Calculated properties

At the r2SCAN meta-GGA level, a (0001)-oriented Rh₃Al surface [#194] (6.5 Å thin film) shows a work function φ of 4.81 eV.

According to DFT-LDA, a sheet of Td-WTe₂ (1L) (remark: doubtful: differences from other cells or methods may come from unequal k-meshes, smearings or other settings) has a work function φ of 4.64 eV. Experiment gives WTe2 (Pmn21) a work function of 4.9 eV ((001) face, laser ARPES).

At the rVV10 level, a (100) film of NiGe (~8 Å thick, outermost Ge replaced by Si) shows a work function φ of 4.91 eV.

At the DFT-LDA level, the (11-20) surface of Co2NiSi6 [P-3m1] (3.8 Å film) shows a work function φ of 4.97 eV.